Calculated properties

According to GGA-PBE, SrGaSnH in P3m1 has an average volume per atom of 22.6 Å3/atom. As measured, it has a volume of 22.59 Å³/atom (diffraction).

According to GGA-PBE, NiAs-type NiSb has an average volume per atom of 17.6 Å3/atom. Measurements on it find a volume of 17.22 Å³/atom (diffraction).

At the r²SCAN level, bcc Mo shows an average volume per atom of 15.6 Å3/atom. When it is measured, the volume is 15.57 Å³/atom (diffraction).

At the PBE+D4 level, Ba2ZnN2 in No. 139 shows an average volume per atom of 22.2 Å3/atom. Measurements on it find a volume of 22.51 Å³/atom (diffraction).

At the LAK level, Li5Mg3 in No. 65 shows an average volume per atom of 20.2 Å3/atom.

According to DFT-LDA, NiAs-type SnCu in No. 194 (+2% uniaxial deformation along [0001]) has an average volume per atom of 17.8 Å3/atom. Experiment gives unstrained SnCu (P63/mmc) a volume of 19.33 Å³/atom (diffraction).

According to GGA-PBEsol, ε-TiH2 has an average volume per atom of 7.0 Å3/atom. In experiments on it, the volume is 7.25 Å³/atom (diffraction).

At the r²SCAN level, AuCu3-type YIn3 shows an average volume per atom of 24.6 Å3/atom. In the lab, it shows a volume of 24.33 Å³/atom (diffraction).

According to PET-MAD-S 1.6 (machine-learned potential), ordered Ta0.5Nb0.5C in No. 123 has an average volume per atom of 11.2 Å3/atom.

According to GGA-PBE, BaCu2S2 in I4/mmm (+1.5% biaxial strain in the (001) plane) has an average volume per atom of 19.7 Å3/atom. Experiment gives unstrained BaCu2S2 (Pnma) a volume of 19.67 Å³/atom (diffraction).

At the GGA-PBEsol level, hexagonal CdTe shows an average volume per atom of 34.4 Å3/atom. In the lab, CdTe (F-43m) shows a volume of 34.01 Å³/atom (diffraction).

According to PET-MAD-S 1.6 (machine-learned potential), Cu3Au-type ZrIr3 has an average volume per atom of 15.5 Å3/atom. In the lab, it shows a volume of 15.29 Å³/atom (diffraction).

According to GGA-PBEsol, RhIrAgCu in P3m1 has an average volume per atom of 14.0 Å3/atom.

At the r²SCAN+D3(BJ)-ATM level, Ag2Sn in No. 225 shows an average volume per atom of 22.3 Å3/atom.

According to GGA-PBEsol, NaNO2 in No. 44 (+1% (010) biaxial strain) has an average volume per atom of 13.5 Å3/atom. Experimentally, unstrained NaNO2 (Imm2) has a volume of 13.00 Å³/atom (30 K, diffraction).

According to r²SCAN, B3As2Bi in No. 156 has an average volume per atom of 16.0 Å3/atom.

According to DFT-LDA, Sr3MgO4 in Pm-3m has an average volume per atom of 14.9 Å3/atom.

According to PET-OMat-S (machine-learned potential), CdAs2O6 in No. 162 (at 3 gigapascals) has an average volume per atom of 11.4 Å3/atom. In experiments on CdAs2O6 (P-31m) at ambient pressure, the volume is 10.91 Å³/atom (293 K, diffraction).

At the GGA-PBE level, zincblende ZnSe in No. 216 shows an average volume per atom of 23.5 Å3/atom. In experiments on it, the volume is 22.55 Å³/atom (diffraction).

According to PET-OMAD-S (machine-learned potential), ordered Ga0.5Al0.5As in No. 156 (+1.2% uniaxial deformation along [0001]) has an average volume per atom of 23.0 Å3/atom.

At the r²SCAN level, AlB2-type MgB2 in P6/mmm (-1.6% uniaxial strain along [0001]) shows an average volume per atom of 9.4 Å3/atom. When unstrained MgB2 (P6/mmm) is measured, the volume is 9.68 Å³/atom (diffraction).

At the PET-OMAD-S (machine-learned potential) level, hcp Na shows an average volume per atom of 36.4 Å3/atom. In the lab, it shows a volume of 37.81 Å³/atom (5 K, diffraction).

According to GGA-PBEsol, pyrite-type RuSe2 (at 1.5 gigapascals) has an average volume per atom of 17.1 Å3/atom. Experiment gives RuSe2 (Pa-3) at ambient pressure a volume of 17.41 Å³/atom (diffraction).

According to GGA-PBEsol, In in No. 139 (+1% uniaxial deformation along [100]) has an average volume per atom of 25.6 Å3/atom. In experiments on unstrained In (I4/mmm), the volume is 26.14 Å³/atom (diffraction).